First-principles data

* β-NaFeO2-type zinc germanium nitride: PBE0@PBE calculated band gap 3.61 eV [measured: band gap = 3.2 eV (powder, diffuse reflectance at room temperature)]
* intermetallic ReFePtNi [Pmmm], in the MnFePtNi lattice: PBE density of states within about 0.2 eV of the Fermi level 1.495 states/eV per atom, spin polarisation near the Fermi level -2.78 %, largest spin moment on one atom 2.195 μB